Co4GeC13O13 (P-1): calculated and measured properties

Volume: calculated: r²SCAN+rVV10 15 Å³/atom | lab: 16.55 Å³/atom (diffraction)